Simulation summary

PET-MAD-S 1.6 (machine-learned potential) run on PbSi3C4 (Amm2, no. 38) finished: atomic volume = 12.2 Å3/atom
EAM (force field) run on face-centered cubic tantalum finished: atomic volume = 18.3 Å3/atom; vs experiment: Ta (P-421m): volume 18.41 Å³/atom (diffraction)